## NiZrMg (P-62m)
DFT-r2SCAN results
a: 7.146 Å
cell parameter along the c axis: 3.508 Å
density: 5.595 g cm⁻³
average nearest-neighbor distance ⟨d$_{NN}$⟩: 2.643 Å
average distance from Zr to its 11 nearest neighbors: 2.955 Å

## Sn$_{3}$Mg$_{6}$Ba$_{2}$ (P31m), cadmium on the magnesium site (7-fold site), 1 in 18
DFT-r2SCAN results
a: 8.821 Å
cell parameter along the c axis: 4.832 Å
mean distance between the dopant and its 7 nearest neighbours: 3.172 Å
relative change in volume per atom: -0.243 %

## FeMoO4 (F-43m)
DFT-r2SCAN results
a: 8.479 Å

## NiCo$_{2}$FeSe$_{6}$ (R3)
DFT-PBEsol results
a: 5.986 Å
cell parameter along the c axis: 15.54 Å

## Co$_{3}$N (P6$_{3}$22), manganese on the cobalt site, 1 in 18
DFT-PBEsol results
a: 4.469 Å
cell parameter along the c axis: 4.282 Å
mean distance between the dopant and its 2 nearest neighbours: 1.871 Å
relative change in volume per atom: 0.481 %

## K2ZnSi2O6 (#20), oxygen-site bromine (site 1 of 4), 1 in 24
DFT-r2SCAN results
a: 6.508 Å
unit-cell parameter b: 9.608 Å
cell parameter along the c axis: 10.73 Å
mean distance between the dopant and its 2 nearest neighbours: 2.511 Å
relative change in volume per atom: 6.987 %

## MgLiCsS$_{2}$ (C2/m)
DFT-r2SCAN results
a: 13.39 Å
unit-cell parameter b: 4.138 Å
cell parameter along the c axis: 10.42 Å

## RuVTi$_{2}$O$_{6}$ (R3)
DFT-r2SCAN results
a: 5.107 Å
cell parameter along the c axis: 13.79 Å

## TiMg$_{4}$SiO$_{8}$ (C2/m), aluminum on the silicon site, 1 in 4
DFT-r2SCAN results
a: 10.22 Å
unit-cell parameter b: 5.841 Å
cell parameter along the c axis: 5.846 Å
mean distance between the dopant and its 6 nearest neighbours: 1.957 Å
relative change in volume per atom: 0.693 %

## IrTaCa (P4/nmm)
DFT-r2SCAN results
a: 4.482 Å
cell parameter along the c axis: 7.022 Å
density: 9.727 g cm⁻³
average nearest-neighbor distance ⟨d$_{NN}$⟩: 2.785 Å
shortest nearest-neighbor distance: 2.562 Å

## TiNi8 (I4/mmm)
DFT-r2SCAN results
a: 7.475 Å
cell parameter along the c axis: 3.514 Å
density: 8.752 g cm⁻³
average nearest-neighbor distance ⟨d$_{NN}$⟩: 2.465 Å
shortest nearest-neighbor distance: 2.460 Å

## double perovskite Ba2YSbO6 (Fm-3m)
DFT-HSE06 results
a: 8.414 Å
experimental value: a = 8.403 Å

## ordered Mg$_{0.5}$Cd$_{0.5}$S, film, in (010) orientation,, about 13 Å thick
DFT-PBEsol results
a: 3.752 Å
unit-cell parameter b: 7.510 Å
average nearest-neighbor distance ⟨d$_{NN}$⟩: 2.595 Å
vertical distance between the top and bottom atoms: 10.75 Å

## MnSe (P4/nmm), chlorine on the selenium site, 1 in 16
r2SCAN+rVV10 results
a: 4.205 Å
cell parameter along the c axis: 5.203 Å
mean distance between the dopant and its 4 nearest neighbours: 2.552 Å
relative change in volume per atom: -1.148 %

## La2YIn3S6 (C2/m)
DFT-HSE06 results
a: 7.205 Å
unit-cell parameter b: 12.47 Å
cell parameter along the c axis: 7.835 Å
density: 4.478 g cm⁻³
average nearest-neighbor distance ⟨d$_{NN}$⟩: 2.893 Å
conventional unit cell angle β: 107.8 deg

## GaSb (P4$_{2}$/mnm)
DFT-r2SCAN results
a: 7.495 Å
cell parameter along the c axis: 4.341 Å
density: 5.216 g cm⁻³
average nearest-neighbor distance ⟨d$_{NN}$⟩: 2.642 Å
shortest nearest-neighbor distance: 2.642 Å
experimental value: GaSb (F-43m): density = 5.61 g/cm³ (300 K)

## Sn$_{2}$Te$_{2}$Se, phosphorus on the selenium site in a sheet, 1 in 7
DFT-r2SCAN results
a: 4.177 Å
vertical distance between the top and bottom atoms: 6.819 Å
mean distance between the dopant and its 6 nearest neighbours: 2.855 Å
areal strain based on area per atom: -0.354 %

## MnFrCl$_{3}$ (P6$_{3}$/mmc), bismuth on the manganese site, 1 in 6
DFT-r2SCAN results
a: 7.536 Å
cell parameter along the c axis: 6.155 Å
mean distance between the dopant and its 6 nearest neighbours: 2.799 Å
relative change in volume per atom: 1.705 %

## IrMgBa$_{2}$O$_{6}$ (Fm-3m), strontium on the magnesium site, 1 in 4
DFT-PBEsol results
remark: not the ground state
a: 8.173 Å
mean distance between the dopant and its 6 nearest neighbours: 2.230 Å
relative change in volume per atom: 4.549 %

## TaSc$_{10}$Ge$_{5}$ (Amm2), far pair
DFT-r2SCAN results
a: 11.70 Å
unit-cell parameter b: 14.05 Å
cell parameter along the c axis: 7.928 Å
d$_{min}$(Ta–Ta): 5.852 Å

## A15 RhCr$_{3}$
DFT-PBEsol results
a: 4.573 Å
experimental value: a = 4.674 Å (β A15, annealed 450 h at 1020 °C)

## As$_{2}$Te$_{5}$ (C2/m)
r2SCAN+D3(BJ) results
a: 14.01 Å
unit-cell parameter b: 4.005 Å
cell parameter along the c axis: 9.481 Å

## TiCl2, Sc substituting for Ti in a sheet, 1 in 12
DFT-r2SCAN results
a: 3.280 Å
vertical distance between the top and bottom atoms: 3.205 Å
mean distance between the dopant and its 6 nearest neighbours: 2.523 Å
areal strain based on area per atom: 0.956 %

## IrNaK$_{2}$Cl$_{6}$ (I4/m)
DFT-r2SCAN results
a: 6.977 Å
cell parameter along the c axis: 10.29 Å